{"formula": "M'-TaYO4", "sg": "#13", "lab value": "optical gap 5.1 eV (at an unstated temperature, from absorption and luminescence, on a powder)", "xc": "HSEsol", "computed bandgap energy [eV]": 5.53}
{"formula": "PbAl2", "sg": "P-3m1", "xc": "DFT (LDA)", "density of electronic states g(E) within roughly 0.4 eV on either side of the Fermi level [states/eV per atom]": 0.437}
{"formula": "Al2CoRu", "sg": "P4/mmm", "xc": "DFT-r2SCAN", "remark": "doubtful", "density of electronic states g(E) within roughly 0.4 eV on either side of the Fermi level [states/eV per atom]": 0.464}
{"formula": "MnP", "sg": "#62", "case": "(001)-oriented surface, 11.6 Å thick", "xc": "DFT-PBEsol", "average nearest-neighbor distance [Å]": 2.254, "vertical distance between the film's topmost and bottommost nuclei [Å]": 10.87, "shortest interatomic contact [Å]": 2.236}
{"formula": "AlCdTi4C2", "sg": "#187", "case": "neutral carbon on the aluminum site, 32-atom supercell, referenced to the pure elements", "xc": "MACE-MPA-0 (machine-learned potential)", "energy of formation [eV]": 3.45}
{"formula": "Sn2GeSeTe2", "sg": "#11", "case": "(010)-oriented surface, 8.7 Å thick", "xc": "HSE06@PBE", "computed bandgap energy [eV]": 0.96}
{"formula": "Sn3TiSe8", "sg": "#164", "case": "neutral selenium-site vacancy (site 1 of 4), 36-atom supercell, referenced to the pure elements", "xc": "PET-OMAD-S (machine-learned potential)", "remark": "doubtful: it includes the strain energy of another functional's geometry", "energy of formation [eV]": 1.11}
{"formula": "Al2GaN3", "sg": "#164", "case": "neutral aluminum on the nitrogen site (next to 6 Al), 24-atom supercell, referenced to the pure elements", "xc": "DFT (LDA)", "energy of formation [eV]": 14.77}
{"formula": "Ru4GeSi3", "sg": "#146", "case": "arsenic at the germanium position, sublattice concentration 1/4", "xc": "DFT-r2SCAN", "substitution energy [eV]": 0.54}
{"formula": "Pb2SSe", "sg": "#166", "case": "(11-20)-oriented surface, 4.3 Å thick", "xc": "PET-OMAD-S (machine-learned potential)", "surface energy per unit area [J m-2]": 0.26}
{"formula": "TlCsClI", "sg": "#99", "case": "(110)-oriented surface, 7.0 Å thick", "xc": "HSE06@PBE", "electron affinity (EA) [eV]": 1.50}
{"formula": "Ni2AsI", "sg": "#187", "case": "(11-20)-oriented surface, 3.7 Å thick", "xc": "PET-OMat-S (machine-learned potential)", "surface energy per unit area [J m-2]": 0.16}
{"formula": "TiSn2Se6", "sg": "P-3m1", "case": "neutral Li interstitial, 36-atom cell, from the pure elements", "xc": "PBE+D3(BJ)", "energy of formation [eV]": -1.83}
{"formula": "CuPt-type GaInP2", "case": "(11-20)-oriented surface, 8.0 Å thick", "lab value": "bulk GaInP2 (R3m): band gap 1.8 eV (spontaneously ordered sample, approximate value)", "xc": "HSE06@PBE", "computed bandgap energy [eV]": 1.96}
{"formula": "Ga3PO7", "sg": "#160", "case": "fluorine at the oxygen position (1-fold site), sublattice concentration 1/21", "xc": "DFT-PBEsol", "computed largest gap near EF [eV]": 2.870, "computed electronic gap between occupied and empty levels [eV]": 0.000}
{"formula": "CuAgTi2", "sg": "#99", "xc": "DFT-PBEsol", "remark": "without LO-TO splitting", "highest optical phonon frequency at Γ [1/cm]": 304}
{"formula": "Na4SSe", "sg": "P4/mmm", "case": "(101) surface, 15.3 Å film", "xc": "LAK", "remark": "doubtful: it includes the strain energy of another functional's geometry", "surface energy per unit area [J m-2]": 0.30}
{"formula": "CaCl2-type TiO2", "sg": "Pnnm", "case": "Bi substituting for Ti, under -1.2% of biaxial strain in the (100) plane, 1 in 8", "lab value": "TiO2 (TiO2(B)): band gap 3.0 eV (n-type)", "xc": "DFT-PBE", "remark": "doubtful", "computed largest gap near EF [eV]": 0.636}
{"formula": "FePtNi", "sg": "P3m1", "case": "(11-20) surface, 5.3 Å film", "xc": "DFT-PBEsol", "surface energy per unit area [J m-2]": 2.34}
{"formula": "GeBi3SbTe7", "sg": "#156", "case": "neutral bismuth on the tellurium site (site 2 of 7), 36-site supercell", "xc": "HSEsol", "computed largest gap near EF [eV]": 0.574, "computed electronic gap between occupied and empty levels [eV]": 0.000}
{"formula": "Ni2SbPS6", "sg": "#157", "case": "neutral antimony on the nickel site, 30-site supercell", "xc": "rev-vdW-DF2", "remark": "doubtful", "net μ_spin per cell [μB]": 2.921}
{"formula": "Sn2Hf2S3Se5", "sg": "#6", "xc": "revPBE", "remark": "doubtful: it includes the strain energy of another functional's geometry", "ΔHf [eV/atom]": -0.82}
{"formula": "rock-salt AgCl", "sg": "#225", "case": "(001)-oriented surface, 8.4 Å thick", "xc": "PET-OMat-S (machine-learned potential)", "surface energy per unit area [J m-2]": 0.12}
{"formula": "Cu3Al", "sg": "Pmmn", "lab value": "Cu3Al (phase not stated): formation enthalpy -16.8 kcal/mol (298 K)", "xc": "PET-OMat-S (machine-learned potential)", "ΔHf [eV/atom]": -0.20}
{"formula": "ReSTe", "sg": "#119", "case": "neutral sulfur-site vacancy, 24-atom supercell, referenced to the pure elements", "xc": "DFT-PBEsol", "energy of formation [eV]": 3.85}
{"formula": "TiSiC2", "sg": "P63mc", "case": "neutral Ti vacancy, 32-atom cell", "xc": "DFT-PBE", "remark": "doubtful", "highest spin moment of any atom [μB]": 0.242}
{"formula": "CuNi", "sg": "#12", "case": "(100)-oriented surface, 12.1 Å thick", "xc": "revPBE", "remark": "doubtful: it includes the strain energy of another functional's geometry", "surface energy per unit area [J m-2]": 1.69}
{"formula": "Sn3Ge4SiC2", "sg": "#8", "xc": "MACE-MPA-0 (machine-learned potential)", "V/N [Å^3/atom]": 20.9}
{"formula": "GeSi9", "sg": "#8", "case": "neutral silicon-site vacancy (site 5 of 9), Si-rich environment, 30 atoms per supercell", "xc": "DFT-PBE", "remark": "doubtful: it includes the strain energy of another functional's geometry", "energy of formation [eV]": 3.49}
{"formula": "Al4RuMo", "sg": "#65", "case": "(100)-oriented surface, 6.8 Å thick", "xc": "vdW-DF-cx", "workfunction [eV]": 4.24}
{"formula": "TiHfS4", "sg": "#7", "case": "(010)-oriented surface, 6.0 Å thick", "xc": "DFT-PBE", "average nearest-neighbor distance [Å]": 2.404, "vertical distance between the film's topmost and bottommost nuclei [Å]": 5.159, "shortest interatomic contact [Å]": 2.316}
{"formula": "GaInSSe", "sg": "#160", "case": "atomically thin sheet, 2L", "xc": "PBE0@PBE", "computed bandgap energy [eV]": 2.66}